We ran WC on ordered Sn₀.₆₂₅Si₀.₃₇₅ (P4̄m2) and found that its calculated VBM–CBM gap is 0.00 eV.
When Cs₂AuBi (Cmcm) is calculated with HSE06, the calculated VBM–CBM gap is 1.30 eV.
We ran HSE06 on PbMgSe₂ (C2/m) and found that its calculated VBM–CBM gap is 1.21 eV.
When In₃Al₂B₃P₈ (P222) (+1% equibiaxial strain in (010)) is calculated with r2SCAN, the calculated VBM–CBM gap is 0.79 eV.
In the lab, Cu2CdGeS4 (orthorhombic wurtzite-like, Pmn21) at ambient pressure shows a band gap of 2.05 eV (quoted from earlier experiment). When Cu₂CdGeS₄ (copper cadmium germanium sulfide) (Pmn2₁) (external pressure of 12 GPa) is calculated with HSE06, the calculated VBM–CBM gap is 2.25 eV.
We ran DD-RSH-CAM+SOC on C₂H₁₈HgN₂O₁₂S₂ (P1̄) (external pressure of 1 GPa) and found that its calculated VBM–CBM gap is 8.35 eV.
We ran HSE06 on MnFeCo₃Ni₃ (Cccm) (-2% equibiaxial strain in (001)) and found that its calculated VBM–CBM gap is 0.00 eV.
When Zr₄RuSi₄ (C2/m) is calculated with r2SCAN, the calculated VBM–CBM gap is 0.00 eV.
When C₁₀H₈Br₂Cl₂N₂Pd (P1̄) (external pressure of 1 GPa) is calculated with sX-LDA, the calculated VBM–CBM gap is 3.62 eV.
When NbMo₂Pt₂Ga₆ (Cm) (keeping the NbMo₂Pt₂Al₆ lattice) is calculated with HSE06, the calculated VBM–CBM gap is 0.00 eV.
We ran N12-SX on Y₄H₁₁F (Cm) (keeping the La₄H₁₁F lattice) (remark: doubtful: a control may not isolate what it is meant to, or may not be quite as described) and found that its calculated VBM–CBM gap is 1.64 eV.
We ran r2SCAN on MoWIr₆Ge₈ (R3) (external pressure of 16 GPa) and found that its calculated VBM–CBM gap is 0.00 eV.
We ran SOGGA on Ca₃LaPd₄ (P4/mmm) and found that its calculated VBM–CBM gap is 0.00 eV.
When Cu2HgGeSe2Te2 (C2) is calculated with LDA, the calculated VBM–CBM gap is 0.00 eV.
We ran LDA on InFeIr₂ (Fm3̄m) (keeping the MgFeIr₂ lattice) and found that its calculated VBM–CBM gap is 0.00 eV.
When Sr₃LaSe₄ (Cmmm) is calculated with HSE06, the calculated VBM–CBM gap is 0.00 eV.
In experiments on unstrained WO3 (P21/c), the band gap is 2.7 eV. We ran DD-RSH-CAM+SOC on gamma-tungstia (+0.5% equibiaxial strain in (010)) and found that its calculated VBM–CBM gap is 3.31 eV.
When TaCu₃Al₂ (P6₃/mmc) is calculated with SOGGA11, the calculated VBM–CBM gap is 0.00 eV.
We ran B3PW91 on ordered Si₀.₁₂₅Ge₀.₈₇₅ (P4̄m2) (external pressure of 4.5 GPa) and found that its calculated VBM–CBM gap is 1.31 eV.
We ran HSE12 on PtGeTe (Pca21) and found that its calculated VBM–CBM gap is 0.46 eV.
As measured, AgAlS2 (chalcopyrite, I-42d) has a band gap of 3.13 eV. When AgAlS₂ (silver thioaluminate) (R3m) is calculated with HSE06, the calculated VBM–CBM gap is 2.73 eV.
We ran LDA on NbTa₄Mo (C2/m) (keeping the NbW₄Mo lattice) and found that its calculated VBM–CBM gap is 0.00 eV.
When Ba₃Sn₂O₇ (Cmmm) (-1.6% equibiaxial strain in (100)) is calculated with PBEsol, the calculated VBM–CBM gap is 1.93 eV.
When SrTaBr₇ (P2₁/m) is calculated with r2SCAN (remark: doubtful: the cells may differ in a second way, such as a distortion that only some of them made, so their differences needn't come from the stated change), the calculated VBM–CBM gap is 1.50 eV.
We ran HSE06+D3(BJ) on Nb2ZrSeTe5 (P3m1) (+1.2% biaxial strain in the (0001) plane) and found that its calculated VBM–CBM gap is 0.00 eV.
When C₃H₅AuFAs (P2₁/m) is calculated with PBEsol+D3, the calculated VBM–CBM gap is 0.00 eV.
When LiGa₃As₂Se₂ (P4̄m2) is calculated with HSE06, the calculated VBM–CBM gap is 1.62 eV.
When SnPt₂SSe₅ (Cm) is calculated with rev-vdW-DF2, the calculated VBM–CBM gap is 0.00 eV.
We ran HSE06 on Ti₂TaCo (Ama2) (keeping the Ti₂TaIr lattice) and found that its calculated VBM–CBM gap is 0.00 eV.
Experimentally, FePd3 (Pm-3m) has a band gap of 0 eV (a metal, no gap). When FePd₃ (I4/mmm) is calculated with HSEsol, the calculated VBM–CBM gap is 0.00 eV.
When In₂BSbAs₂ (Imm2) ([100] axis strained by +1%, remaining dimensions unchanged) is calculated with HSE06, the calculated VBM–CBM gap is 0.00 eV.
When CrAlF₆ (P4/mmm) (magnetic moments in a 120° spiral) is calculated with HSE06, the calculated VBM–CBM gap is 5.28 eV.